Relaxed structures from a DFT study of Re on Ge's site in GeSe2 (I-42d)

They can include metastable forms and reference structures, such as a clean host or a free molecule. Learned potentials proposed many of the starting structures, and made any amorphous part.

A periodic cell (Ge15ReSe32, charge -3), relaxed in r2SCAN+rVV10 with forces of up to 0.19 eV/Å left:
48
Lattice="-11.5864 0 0 0 -11.5864 0 -5.7932 -5.7932 9.6418" pbc="T T T"
Ge -5.833 -5.74 0.017
Se -10.093 -10.193 0.967
Se -1.238 -1.268 0.956
Se -4.405 -9.981 1.1
Se -7.328 -7.186 1.171
Se -1.438 -7.247 1.179
Se -4.374 -4.326 1.233
Se -7.159 -1.346 1.247
Se -10.191 -4.469 1.273
Ge -11.687 -2.848 2.298
Ge -11.486 -8.682 2.367
Ge -5.925 -8.683 2.386
Ge -5.701 -2.75 2.47
Se -13.08 -10.18 3.395
Se -10.088 -13.028 3.459
Se -4.153 -12.966 3.534
Se -4.388 -7.291 3.56
Se -13.03 -4.205 3.638
Se -7.379 -10.081 3.653
Se -10.141 -7.125 3.72
Se -7.117 -4.24 3.696
Ge -2.868 -8.77 4.671
Ge -8.722 -14.428 4.779
Ge -8.73 -8.569 4.899
Ge -3.066 -14.594 5.086
Se -12.966 -7.26 5.662
Se -13.04 -12.875 5.918
Se -10.166 -4.301 5.943
Se -7.29 -12.987 6.02
Se -4.336 -10.044 6.037
Se -10.171 -10.078 6.06
Se -7.226 -7.176 6.096
Se -4.918 -4.979 6.999
Ge -14.462 -11.543 7.178
Ge -8.72 -11.536 7.235
Ge -14.483 -6.266 7.272
Ge -8.711 -5.668 7.273
Se -13.077 -16.106 8.221
Se -15.959 -13.007 8.322
Se -10.213 -7.219 8.314
Se -7.232 -10.116 8.421
Se -10.146 -12.967 8.473
Se -13.084 -10.093 8.475
Se -7.599 -15.902 8.787
Se -15.583 -7.61 8.888
Re -17.056 -5.741 9.19
Ge -5.811 -11.608 9.615
Ge -11.57 -5.745 9.557

A periodic cell (Ge15ReSe32, charge -2, atomic moments summing to 0.8 μB), relaxed in r2SCAN+rVV10 with forces of up to 0.14 eV/Å left:
48
Lattice="-11.5864 0 0 0 -11.5864 0 -5.7932 -5.7932 9.6418" pbc="T T T"
Ge -5.8 -5.714 0.035
Se -1.266 -1.315 0.889
Se -10.161 -10.118 1.042
Se -4.349 -9.998 1.08
Se -1.487 -7.255 1.121
Se -7.278 -7.197 1.176
Se -10.202 -4.475 1.29
Se -4.325 -4.328 1.259
Se -7.14 -1.362 1.266
Ge -11.608 -8.687 2.328
Ge -11.7 -2.864 2.313
Ge -5.862 -8.695 2.362
Ge -5.655 -2.748 2.481
Se -10.094 -13.051 3.454
Se -13.065 -10.178 3.485
Se -4.359 -7.285 3.546
Se -4.166 -12.938 3.58
Se -7.306 -10.122 3.606
Se -10.163 -7.249 3.587
Se -13.079 -4.165 3.667
Se -7.108 -4.225 3.668
Ge -2.877 -8.73 4.725
Ge -8.723 -14.45 4.771
Ge -8.731 -8.662 4.821
Ge -14.66 -14.537 5.15
Se -13.005 -7.194 5.739
Se -13.008 -12.851 5.946
Se -10.197 -4.359 5.861
Se -7.291 -13.003 6.005
Se -10.173 -10.12 6.016
Se -7.289 -7.195 6.008
Se -4.32 -10.04 6.061
Se -4.9 -4.995 7.03
Ge -14.418 -11.511 7.209
Ge -8.711 -11.547 7.215
Ge -8.776 -5.725 7.205
Ge -14.451 -6.192 7.371
Se -13.063 -16.057 8.316
Se -15.93 -12.982 8.326
Se -10.238 -7.259 8.307
Se -7.227 -10.121 8.406
Se -10.145 -12.954 8.463
Se -13.067 -10.058 8.528
Se -7.585 -15.888 8.598
Se -15.583 -7.536 8.954
Re -17.136 -5.721 9.25
Ge -5.802 -11.602 9.603
Ge -11.542 -5.762 9.586

A periodic cell (Ge15ReSe32, charge -2, atomic moments summing to 2.5 μB), relaxed in r2SCAN+rVV10 with forces of up to 0.11 eV/Å left:
48
Lattice="-11.5864 0 0 0 -11.5864 0 -5.7932 -5.7932 9.6418" pbc="T T T"
Ge -5.797 -5.701 0.04
Se -10.201 -10.091 0.983
Se -4.388 -10.015 1.086
Se -1.468 -7.25 1.127
Se -1.301 -1.322 1.056
Se -7.275 -7.187 1.176
Se -10.183 -4.47 1.262
Se -4.315 -4.326 1.268
Se -7.119 -1.391 1.258
Ge -11.609 -8.738 2.301
Ge -11.67 -2.885 2.345
Ge -5.878 -8.687 2.368
Ge -5.634 -2.751 2.505
Se -10.075 -13.03 3.436
Se -13.071 -10.194 3.483
Se -4.35 -7.281 3.522
Se -4.161 -12.945 3.623
Se -7.306 -10.123 3.609
Se -10.223 -7.295 3.601
Se -7.124 -4.237 3.64
Se -13.031 -4.176 3.705
Ge -2.882 -8.73 4.713
Ge -8.717 -2.858 4.744
Ge -8.729 -8.666 4.832
Ge -14.583 -14.505 5.2
Se -13.066 -7.172 5.795
Se -10.194 -4.36 5.837
Se -12.959 -12.758 5.924
Se -7.3 -13.047 6.038
Se -10.163 -10.153 6.01
Se -7.255 -7.175 5.984
Se -4.313 -10.025 6.065
Se -4.924 -4.951 6.904
Ge -8.706 -11.558 7.234
Ge -14.407 -11.491 7.22
Ge -8.753 -5.71 7.158
Ge -14.542 -6.145 7.364
Se -13.087 -16.061 8.297
Se -15.894 -12.999 8.327
Se -10.189 -7.224 8.305
Se -7.21 -10.126 8.401
Se -10.143 -12.961 8.487
Se -13.062 -10.035 8.544
Se -7.602 -15.9 8.655
Se -15.575 -7.561 8.944
Re -5.657 -5.785 9.177
Ge -5.783 -11.616 9.591
Ge -11.564 -5.768 9.569

A periodic cell (Ge15ReSe32, charge -5), relaxed in r2SCAN+rVV10 with forces of up to 0.18 eV/Å left:
48
Lattice="-11.5864 0 0 0 -11.5864 0 -5.7932 -5.7932 9.6418" pbc="T T T"
Ge -11.542 -5.843 0.114
Se -9.933 -10.141 0.748
Se -7.366 -7.122 0.998
Se -1.232 -1.124 1.032
Se -4.554 -10.009 1.067
Se -4.407 -4.293 1.118
Se -1.201 -7.431 1.313
Se -7.173 -1.349 1.294
Se -10.214 -4.434 1.459
Ge -6.078 -8.581 2.24
Ge -11.723 -2.766 2.359
Ge -5.605 -2.778 2.416
Ge -11.257 -8.912 2.549
Se -13.258 -10.228 3.303
Se -4.458 -7.247 3.361
Se -10.073 -12.991 3.502
Se -4.205 -12.871 3.559
Se -7.381 -10.059 3.617
Se -7.143 -4.223 3.584
Se -13.076 -4.001 3.801
Se -10.106 -7.185 3.888
Ge -3.024 -8.767 4.522
Ge -8.636 -14.397 4.762
Ge -8.696 -8.651 5.027
Ge -14.617 -14.3 5.269
Se -13.096 -7.263 5.512
Se -7.126 -12.953 5.87
Se -4.495 -9.975 5.935
Se -10.121 -4.272 5.895
Se -12.987 -12.574 6.087
Se -10.072 -10.219 6.225
Se -7.186 -7.22 6.185
Se -4.943 -4.959 6.888
Ge -14.504 -11.196 7.249
Ge -14.587 -6.346 7.156
Ge -8.705 -5.661 7.233
Ge -8.572 -11.75 7.341
Se -13.118 -16.21 8.091
Se -15.904 -12.85 8.301
Se -10.211 -7.212 8.273
Se -7.172 -10.198 8.52
Se -9.654 -13.284 8.645
Se -13.426 -9.69 8.632
Se -7.593 -15.894 8.742
Se -15.76 -7.63 8.806
Re -17.064 -5.679 9.139
Ge -11.607 -11.491 9.173
Ge -11.648 -5.792 9.511

A periodic cell (Ge15ReSe32, charge -5, atomic moments summing to 1.6 μB), relaxed in r2SCAN+rVV10 with forces of up to 0.16 eV/Å left:
48
Lattice="-11.5864 0 0 0 -11.5864 0 -5.7932 -5.7932 9.6418" pbc="T T T"
Ge -11.549 -5.777 0.017
Se -10.098 -10.174 0.97
Se -7.276 -7.155 1.008
Se -1.294 -1.257 1.006
Se -4.468 -10.034 1.082
Se -4.372 -4.309 1.145
Se -1.344 -7.268 1.217
Se -7.127 -1.382 1.28
Se -10.258 -4.419 1.427
Ge -5.997 -8.624 2.261
Ge -11.423 -8.752 2.352
Ge -11.776 -2.791 2.419
Ge -5.57 -2.784 2.437
Se -13.106 -10.171 3.367
Se -4.381 -7.257 3.367
Se -10.077 -13.012 3.485
Se -4.194 -12.883 3.611
Se -7.312 -10.103 3.631
Se -7.114 -4.246 3.577
Se -10.111 -7.293 3.763
Se -13.106 -4.056 3.867
Ge -2.936 -8.724 4.571
Ge -8.646 -2.845 4.731
Ge -8.683 -8.71 4.983
Ge -14.616 -14.316 5.328
Se -13.074 -7.214 5.623
Se -10.14 -4.33 5.816
Se -7.155 -12.968 5.855
Se -4.41 -10.022 5.886
Se -12.957 -12.579 6.079
Se -7.221 -7.179 6.108
Se -10.109 -10.228 6.161
Se -4.935 -4.908 6.957
Ge -8.74 -5.656 7.226
Ge -8.594 -11.731 7.292
Ge -14.463 -11.226 7.266
Ge -14.588 -6.257 7.266
Se -13.15 -16.134 8.244
Se -15.897 -12.877 8.303
Se -10.223 -7.236 8.276
Se -7.18 -10.145 8.415
Se -7.578 -15.832 8.641
Se -9.706 -13.26 8.592
Se -13.428 -9.707 8.669
Se -15.742 -7.612 8.815
Ge -11.579 -11.472 9.2
Re -5.61 -5.731 9.19
Ge -11.613 -5.784 9.528

A periodic cell (Ge31ReSe64, charge +1), relaxed in r2SCAN+rVV10:
96
Lattice="0 -11.5864 -9.6418 -11.5864 0 -9.6418 11.5864 0 -9.6418" pbc="T T T"
Se -1.432 -10.082 -25.259
Se -4.347 -10.141 -22.9
Se 1.454 -10.136 -22.904
Se -1.472 -7.221 -22.879
Ge -2.894 -11.584 -21.702
Se -1.452 -10.151 -20.49
Se 4.352 -10.164 -20.499
Se -7.264 -10.131 -20.45
Se -4.343 -7.225 -20.488
Se 1.453 -7.243 -20.501
Se -1.434 -4.346 -20.49
Ge -5.788 -11.578 -19.275
Ge 0.01 -5.804 -19.299
Ge 5.792 -5.793 -19.278
Se 7.244 -10.156 -18.083
Se -4.347 -10.134 -18.078
Se 1.439 -10.137 -18.081
Se -7.236 -7.245 -18.09
Se -1.426 -7.228 -18.073
Se 4.357 -7.249 -18.087
Se -4.352 -4.339 -18.095
Se 1.462 -4.331 -18.126
Se -10.208 -10.217 -18.031
Se -1.382 -1.374 -18.032
Ge -5.803 -8.696 -16.885
Ge 0.001 -8.695 -16.872
Ge 5.816 -8.678 -16.889
Ge 5.763 -2.912 -16.89
Ge 0.021 -2.994 -16.823
Se -7.28 -10.119 -15.689
Se -1.459 -10.128 -15.668
Se 4.36 -10.113 -15.698
Se -4.363 -7.251 -15.679
Se 1.44 -7.242 -15.671
Se 7.24 -7.235 -15.666
Se 4.339 -4.357 -15.669
Se -7.231 -4.337 -15.676
Se -4.311 -1.474 -15.685
Se -10.128 -7.191 -15.641
Se -1.465 -4.405 -15.644
Se 1.424 -1.512 -15.617
Ge -8.699 -8.676 -14.457
Ge -2.922 -8.695 -14.476
Ge 2.923 -8.666 -14.496
Ge -2.888 -2.916 -14.457
Ge 8.656 -2.919 -14.495
Ge 8.668 -8.663 -14.432
Ge 2.917 -2.926 -14.432
Se 1.505 -10.157 -13.315
Se -4.409 -10.117 -13.286
Se -7.248 -7.236 -13.262
Se 4.355 -7.243 -13.263
Se -4.338 -4.354 -13.259
Se 7.223 -4.34 -13.256
Se -7.186 -1.47 -13.284
Se -1.456 -1.453 -13.264
Se 4.345 -1.448 -13.259
Se -1.473 -7.277 -13.246
Se 1.471 -4.364 -13.232
Se -10.117 -4.312 -13.241
Ge 2.985 -11.568 -12.113
Ge -8.69 -5.793 -12.053
Ge -2.899 -5.8 -12.051
Ge 2.89 -0.008 -12.059
Ge 8.589 -0.021 -12.114
Ge 2.908 -5.822 -12.041
Ge 8.673 -5.769 -12.046
Se -1.378 -10.21 -10.901
Se -1.459 -4.349 -10.854
Se -10.225 -1.38 -10.907
Se -4.362 -1.424 -10.861
Se 1.445 -1.441 -10.85
Se -4.345 -7.228 -10.841
Se 1.426 -7.244 -10.845
Se -7.247 -4.361 -10.842
Se 4.333 -4.362 -10.841
Se 7.253 -1.459 -10.809
Ge -0.012 -5.785 -9.651
Ge 5.791 -5.793 -9.647
Ge -0.001 -0.001 -9.642
Ge 5.782 -0.009 -9.631
Se -1.465 -7.255 -8.476
Se 1.427 -4.36 -8.429
Se -4.359 -4.335 -8.446
Se 4.344 -1.454 -8.43
Se -7.249 -1.431 -8.44
Se -1.442 -1.448 -8.435
Ge -0.026 -8.6 -7.179
Ge -0.007 -2.897 -7.231
Ge 5.799 -2.896 -7.241
Se -4.37 -1.475 -6.054
Se -1.452 -4.345 -6.031
Se 1.45 -1.461 -6.025
Ge 2.914 -2.893 -4.831
Se -1.514 -1.424 -3.678
Re -0.004 0 -0.003

A periodic cell (Ge31ReSe64, charge -1), relaxed in r2SCAN+rVV10:
96
Lattice="0 -11.5864 -9.6418 -11.5864 0 -9.6418 11.5864 0 -9.6418" pbc="T T T"
Se -1.428 -10.11 -25.427
Se -4.313 -10.174 -22.975
Se 1.471 -10.212 -22.982
Se -1.475 -7.276 -22.965
Ge -8.653 -11.579 -21.715
Ge 2.893 -5.812 -21.699
Ge 8.719 -11.575 -21.604
Se 1.448 -7.301 -20.556
Se -1.421 -4.456 -20.588
Se -1.435 -10.176 -20.526
Se 4.276 -10.161 -20.474
Se -7.227 -10.146 -20.483
Se -4.363 -7.27 -20.519
Ge -0.009 -5.896 -19.332
Ge 5.79 -5.799 -19.267
Re 0.098 -0.249 -18.997
Se -1.699 -1.77 -18.585
Se 1.433 -10.164 -18.096
Se 7.204 -10.2 -18.075
Se -4.341 -10.142 -18.084
Se -10.087 -10.011 -18.106
Se -7.222 -7.266 -18.07
Se -1.458 -7.32 -18.117
Se 4.347 -7.255 -18.081
Se -4.355 -4.391 -18.097
Se 1.32 -4.407 -18.071
Ge -0.355 -3.029 -17.086
Ge -5.77 -8.698 -16.858
Ge -0.013 -8.738 -16.878
Ge 5.773 -8.718 -16.892
Ge -5.786 -2.929 -16.898
Ge 5.786 -2.942 -16.846
Se 0.836 -0.983 -16.727
Se 4.307 -10.142 -15.694
Se -4.304 -7.263 -15.664
Se 1.406 -7.268 -15.676
Se 7.218 -7.265 -15.709
Se -7.237 -4.356 -15.676
Se -4.299 -1.516 -15.709
Se -1.446 -10.162 -15.64
Se -7.176 -10.135 -15.617
Se -10.13 -7.195 -15.62
Se 4.372 -4.297 -15.597
Se -1.446 -4.452 -15.529
Ge 2.659 -2.702 -14.774
Ge 8.694 -8.715 -14.555
Ge -8.697 -8.706 -14.486
Ge 2.878 -8.688 -14.475
Ge -8.673 -2.903 -14.473
Ge -2.892 -8.719 -14.43
Ge -2.927 -2.975 -14.443
Se 1.481 -4.384 -13.35
Se 1.457 -10.159 -13.265
Se -7.259 -7.26 -13.263
Se 7.238 -4.362 -13.3
Se 4.289 -1.55 -13.296
Se -7.223 -1.452 -13.287
Se -1.46 -1.504 -13.292
Se -4.314 -10.157 -13.217
Se -1.455 -7.311 -13.182
Se 4.317 -7.28 -13.248
Se -4.363 -4.38 -13.193
Se -10.119 -4.316 -13.233
Ge 2.868 -5.764 -12.105
Ge 8.655 -5.848 -12.121
Ge 2.942 -0.058 -12.131
Ge -2.874 -0.016 -12.102
Ge -2.897 -5.829 -12.017
Se 7.117 -1.445 -10.965
Se 4.362 -4.367 -10.879
Se -1.46 -4.348 -10.865
Se 1.446 -1.459 -10.909
Se -4.328 -1.438 -10.87
Se -4.367 -7.253 -10.83
Se 1.476 -7.224 -10.806
Se -7.286 -4.378 -10.809
Se -10.111 -1.452 -10.802
Se -1.341 -10.338 -10.539
Ge 0.004 -5.77 -9.663
Ge 5.777 -5.819 -9.676
Ge 0.021 -0.036 -9.682
Ge 5.744 -0.015 -9.674
Ge -5.775 -0.011 -9.642
Se -4.35 -4.336 -8.468
Se 1.442 -4.328 -8.45
Se -1.466 -7.131 -8.405
Se 4.346 -1.483 -8.438
Se -7.206 -1.44 -8.415
Se -1.429 -1.44 -8.433
Ge 0.03 -8.581 -7.28
Ge 0.007 -2.895 -7.233
Se -4.318 -1.464 -6.062
Se -1.44 -4.327 -6.022
Se 1.457 -1.46 -6.02
Ge -2.896 -2.883 -4.822
Se -1.47 -1.477 -3.555

A periodic cell (Ge31ReSe64, charge -2, atomic moments summing to 0.8 μB), relaxed in r2SCAN+rVV10:
96
Lattice="0 -11.5864 -9.6418 -11.5864 0 -9.6418 11.5864 0 -9.6418" pbc="T T T"
Se -1.424 -10.1 -25.343
Ge -2.883 -8.7 -24.116
Se -4.314 -10.148 -22.889
Se 1.478 -10.116 -22.925
Se -1.437 -7.261 -22.895
Ge 2.908 -11.561 -21.702
Ge -2.85 -5.801 -21.681
Ge 8.643 -11.498 -21.62
Se -7.202 -10.275 -20.558
Se -1.418 -10.145 -20.483
Se 4.328 -10.126 -20.47
Se -4.32 -7.224 -20.494
Se 1.487 -7.234 -20.509
Se -1.378 -4.372 -20.484
Ge -5.698 -11.562 -19.279
Ge 0.04 -11.557 -19.252
Ge 5.804 -11.561 -19.281
Ge 0.023 -5.845 -19.254
Se -1.233 -1.338 -18.384
Se -10.134 -10.135 -18.189
Se -4.283 -10.1 -18.064
Se 7.23 -10.064 -18.133
Se -7.207 -7.264 -18.139
Se -1.422 -7.328 -18.115
Se -4.314 -4.348 -18.11
Se 1.469 -10.137 -18.027
Se 4.373 -7.19 -18.038
Se 1.448 -4.508 -17.939
Ge -0.008 -2.861 -16.999
Ge -5.771 -8.675 -16.892
Ge 5.755 -8.714 -16.822
Ge 0.071 -8.638 -16.799
Se -7.197 -4.365 -15.765
Se 1.474 -1.45 -15.756
Se -7.264 -10.089 -15.705
Se 7.282 -7.259 -15.691
Se -4.322 -7.245 -15.684
Se -1.405 -4.301 -15.696
Se -4.283 -1.44 -15.734
Se -1.377 -10.106 -15.609
Se 4.379 -10.089 -15.57
Se 1.566 -7.296 -15.638
Se -10.134 -7.18 -15.606
Se 4.393 -4.312 -15.646
Ge -2.882 -8.688 -14.455
Ge -8.674 -8.637 -14.464
Ge -8.588 -2.924 -14.502
Ge -2.86 -2.884 -14.508
Ge 2.893 -2.862 -14.497
Ge 8.748 -2.856 -14.363
Ge 2.735 -8.896 -14.116
Se 4.335 -7.137 -13.381
Se -7.133 -1.432 -13.429
Se -4.366 -10.137 -13.331
Se -1.449 -7.18 -13.316
Se -4.315 -4.285 -13.257
Se -1.421 -1.43 -13.303
Se 4.334 -1.416 -13.284
Se -7.213 -7.228 -13.237
Se 7.294 -4.358 -13.24
Se -10.053 -4.297 -13.242
Se 1.487 -4.283 -13.237
Se 0.953 -10.784 -12.232
Ge -2.882 -5.765 -12.077
Ge 2.967 -5.77 -12.099
Ge -2.847 0 -12.066
Ge -8.647 -5.77 -12.029
Ge -8.609 -0.4 -11.848
Se 1.47 -7.196 -10.899
Se -1.425 -4.327 -10.878
Se 1.448 -1.412 -10.864
Se 7.145 -1.433 -10.918
Se -4.298 -7.213 -10.844
Se -7.188 -4.34 -10.827
Se 4.348 -4.32 -10.817
Se -4.257 -1.442 -10.819
Se -1.69 -10.048 -10.653
Se -9.755 -1.766 -10.317
Re 0.277 -11.509 -9.995
Ge 0.022 -5.772 -9.674
Ge 5.812 -5.775 -9.671
Ge -5.755 -5.795 -9.618
Se 1.448 -4.31 -8.458
Se -1.422 -7.17 -8.431
Se -4.299 -4.344 -8.422
Se -7.107 -1.396 -8.362
Se -1.409 -1.431 -8.419
Se 4.377 -1.425 -8.422
Ge 0.043 -8.638 -7.25
Ge 5.841 -2.885 -7.274
Ge -5.708 -2.892 -7.183
Ge 0.027 -2.872 -7.207
Se -1.408 -4.293 -5.966
Se -4.28 -1.45 -5.966
Se 1.521 -1.466 -6.022
Se -1.436 -1.4 -3.492

A periodic cell (Ge31ReSe64, atomic moments summing to 0.9 μB), relaxed in r2SCAN+rVV10:
96
Lattice="0 -11.5864 -9.6418 -11.5864 0 -9.6418 11.5864 0 -9.6418" pbc="T T T"
Se -1.434 -10.095 -25.307
Ge -2.891 -8.68 -24.095
Se -4.334 -10.134 -22.902
Se 1.46 -10.131 -22.907
Se -1.455 -7.231 -22.892
Se -1.446 -10.151 -20.495
Se -7.231 -10.148 -20.494
Se 4.334 -10.149 -20.489
Se -4.345 -7.225 -20.494
Se 1.454 -7.235 -20.503
Se -1.435 -4.358 -20.494
Ge -5.781 -11.577 -19.284
Ge 0.001 -11.585 -19.283
Ge 0.009 -5.805 -19.288
Ge 5.795 -5.79 -19.275
Se -10.163 -10.145 -18.101
Se -4.345 -10.132 -18.077
Se 1.441 -10.138 -18.077
Se 7.234 -10.149 -18.081
Se -7.238 -7.242 -18.095
Se -1.436 -7.246 -18.085
Se 4.356 -7.242 -18.079
Se 1.444 -4.355 -18.084
Se -4.346 -4.335 -18.1
Se -1.424 -1.444 -18.099
Ge -5.797 -8.686 -16.887
Ge -0.001 -8.693 -16.873
Ge 5.802 -8.685 -16.88
Ge -0.024 -2.959 -16.848
Se -7.27 -10.106 -15.688
Se -1.457 -10.12 -15.665
Se 4.349 -10.12 -15.683
Se 1.445 -7.251 -15.67
Se 7.242 -7.251 -15.665
Se -4.354 -7.237 -15.692
Se -7.235 -4.343 -15.69
Se 4.343 -4.333 -15.67
Se -4.315 -1.479 -15.684
Se 1.433 -1.492 -15.666
Se -10.135 -7.193 -15.611
Se -1.451 -4.398 -15.613
Ge -8.688 -8.664 -14.452
Ge -2.925 -8.685 -14.474
Ge 2.904 -8.686 -14.472
Ge -8.661 -2.895 -14.472
Ge -2.893 -2.921 -14.453
Ge 2.894 -2.903 -14.454
Se -4.403 -10.124 -13.315
Se 1.488 -10.146 -13.267
Se 4.342 -7.237 -13.265
Se 7.245 -4.339 -13.26
Se -7.184 -1.454 -13.313
Se -1.457 -1.452 -13.267
Se 4.337 -1.449 -13.262
Se -1.476 -7.269 -13.243
Se -7.23 -7.237 -13.245
Se -10.108 -4.314 -13.242
Se -4.349 -4.345 -13.24
Se 1.459 -4.348 -13.244
Ge -2.959 -11.556 -12.088
Ge -8.681 -5.791 -12.052
Ge 2.901 -5.8 -12.053
Ge 8.686 -5.784 -12.056
Ge -8.63 -0.023 -12.091
Ge -2.891 0.001 -12.063
Ge 2.894 -0.001 -12.062
Ge -2.901 -5.795 -12.049
Se -1.453 -4.35 -10.854
Se 1.445 -1.434 -10.854
Se 7.227 -1.432 -10.852
Se -1.445 -10.167 -10.828
Se -4.344 -7.227 -10.835
Se 1.435 -7.225 -10.847
Se -7.244 -4.356 -10.837
Se 4.339 -4.357 -10.846
Se -10.151 -1.413 -10.839
Se -4.339 -1.431 -10.849
Ge -0.005 -5.777 -9.639
Ge 5.794 -5.79 -9.647
Ge 5.78 -0.001 -9.641
Re 11.584 0.001 -9.641
Se -1.441 -7.225 -8.435
Se -4.352 -4.337 -8.439
Se 1.441 -4.334 -8.439
Se -7.234 -1.431 -8.44
Se -1.439 -1.441 -8.431
Se 4.349 -1.446 -8.427
Ge 0.025 -8.63 -7.206
Ge -5.803 -2.897 -7.241
Ge 0 -2.892 -7.229
Ge 5.799 -2.898 -7.243
Se -1.452 -4.329 -6.028
Se -4.355 -1.46 -6.041
Se 1.455 -1.463 -6.021
Ge -2.906 -2.891 -4.829
Se -1.491 -1.426 -3.629

A periodic cell (Ge31ReSe64, charge +2, atomic moments summing to 0.8 μB), relaxed in r2SCAN+rVV10:
96
Lattice="0 -11.5864 -9.6418 -11.5864 0 -9.6418 11.5864 0 -9.6418" pbc="T T T"
Se -1.427 -10.086 -25.247
Ge 2.903 -8.689 -24.09
Se -4.343 -10.149 -22.904
Se 1.459 -10.135 -22.894
Se -1.463 -7.22 -22.878
Ge -2.894 -11.584 -21.693
Se -1.452 -10.148 -20.488
Se 4.371 -10.148 -20.508
Se -4.332 -7.221 -20.484
Se 1.455 -7.239 -20.506
Se -1.425 -4.338 -20.49
Se -7.297 -10.127 -20.413
Ge -5.777 -11.585 -19.277
Ge 0.002 -11.585 -19.285
Ge 5.785 -11.583 -19.271
Ge 0.008 -5.806 -19.303
Se 1.47 -4.288 -18.167
Se -10.213 -10.194 -18.059
Se 7.254 -10.15 -18.088
Se -4.344 -10.135 -18.081
Se 1.442 -10.131 -18.088
Se -7.235 -7.233 -18.075
Se -1.436 -7.211 -18.068
Se 4.364 -7.248 -18.092
Se -4.346 -4.348 -18.08
Se -1.363 -1.386 -18.057
Ge -5.799 -8.696 -16.885
Ge 0.003 -8.686 -16.888
Ge 5.82 -8.676 -16.894
Ge 11.532 -8.578 -16.791
Ge 0.065 -3.005 -16.793
Se -7.275 -10.13 -15.696
Se -1.452 -10.126 -15.685
Se 4.361 -10.114 -15.705
Se -4.368 -7.253 -15.666
Se -10.096 -7.205 -15.67
Se 1.429 -7.238 -15.666
Se 7.259 -7.233 -15.685
Se -1.483 -4.381 -15.678
Se -7.215 -4.33 -15.667
Se 4.329 -4.347 -15.692
Se -4.304 -1.458 -15.693
Se 1.433 -1.497 -15.601
Ge -2.896 -8.684 -14.486
Ge 2.929 -8.658 -14.51
Ge 8.665 -8.656 -14.422
Ge -2.891 -2.899 -14.449
Ge 2.929 -2.927 -14.419
Se 1.497 -10.154 -13.332
Se -4.384 -10.085 -13.257
Se -7.245 -7.217 -13.28
Se -4.333 -4.365 -13.277
Se -7.199 -1.491 -13.26
Se -1.449 -1.449 -13.257
Se 4.352 -1.431 -13.262
Se -1.453 -7.274 -13.239
Se 4.354 -7.26 -13.243
Se 1.466 -4.359 -13.233
Se -10.125 -4.304 -13.236
Se 7.236 -4.318 -13.238
Ge 8.584 -0.049 -12.151
Ge 3.007 -11.529 -12.15
Ge -8.687 -5.788 -12.056
Ge -2.892 -5.796 -12.053
Ge 2.908 -5.816 -12.041
Ge 8.682 -5.767 -12.042
Ge 2.9 -0.002 -12.047
Se -1.384 -10.213 -10.88
Se -4.349 -7.228 -10.86
Se -7.23 -4.354 -10.862
Se -1.45 -4.345 -10.858
Se -10.201 -1.363 -10.88
Se -4.369 -1.437 -10.875
Se 1.429 -7.247 -10.849
Se 4.332 -4.363 -10.836
Se 7.301 -1.453 -10.774
Se 1.454 -1.437 -10.845
Ge 0.001 -5.777 -9.659
Re 0.002 -11.581 -9.646
Ge -5.788 -5.79 -9.645
Ge 5.796 -5.792 -9.644
Se -1.461 -7.289 -8.516
Se -4.357 -4.329 -8.452
Se 1.441 -4.368 -8.423
Se -7.25 -1.427 -8.447
Se -1.44 -1.449 -8.443
Se 4.351 -1.445 -8.431
Ge -5.814 -2.903 -7.254
Ge -0.001 -2.896 -7.245
Ge 5.806 -2.891 -7.242
Se -4.361 -1.464 -6.058
Se -1.429 -4.343 -6.024
Se 1.452 -1.457 -6.038
Ge -2.926 -2.921 -4.867
Ge 2.902 -2.897 -4.845
Se -1.493 -1.421 -3.695
